DFT results

## galena (PbS) [Fm-3m]
PET-OMat-S (machine-learned potential) results
remark: without LO-TO splitting
highest Γ-point phonon frequency: 41 cm⁻¹
lab value: highest zone-centre phonon 65.04 cm⁻¹ (300 K, zone-centre TO phonon)

## Ag1 Au1 In2 Pt4 [P4/mmm]
PET-OMat-S (machine-learned potential) results
remark: without LO-TO splitting
highest Γ-point phonon frequency: 168 cm⁻¹

## Al2 As6 Ga3 In1 [P31m], -0.8% (0001) biaxial strain
GFN1-xTB (tight binding) results
remark: without LO-TO splitting
highest Γ-point phonon frequency: 361 cm⁻¹

## O4 Si1 Te1 [Cmmm]
PET-OMat-S (machine-learned potential) results
remark: without LO-TO splitting
highest Γ-point phonon frequency: 723 cm⁻¹

## B1 Cd3 N3 [P4/mmm]
SevenNet-0 (machine-learned potential) results
remark: without LO-TO splitting
highest Γ-point phonon frequency: 1798 cm⁻¹

## Mo1 S2 Se2 W1 [P-6m2], +3.6% (0001) biaxial strain
MACE-MPA-0+D3(BJ) (machine-learned potential) results
remark: without LO-TO splitting
highest Γ-point phonon frequency: 425 cm⁻¹

## Ag1 S1 [F-43m]
PBEsol results
remark: without LO-TO splitting
highest Γ-point phonon frequency: 216 cm⁻¹

## Ga4PAs3 [Amm2], +3% biaxial strain in the (001) plane, other dimensions held
r2SCAN results
remark: without LO-TO splitting
highest Γ-point phonon frequency: 317 cm⁻¹

## Ge3 Si2 Sn1 [Imm2]
PBE results
remark: without LO-TO splitting
highest Γ-point phonon frequency: 385 cm⁻¹

## Ag2 Pd1 Sn1 [P3m1]
PET-OMat-S (machine-learned potential) results
remark: without LO-TO splitting
highest Γ-point phonon frequency: 185 cm⁻¹

## CoIr2Si6 [Immm]
PET-OMat-S (machine-learned potential) results
remark: without LO-TO splitting
highest Γ-point phonon frequency: 393 cm⁻¹

## α-Zr
PBE results
remark: without LO-TO splitting
highest Γ-point phonon frequency: 151 cm⁻¹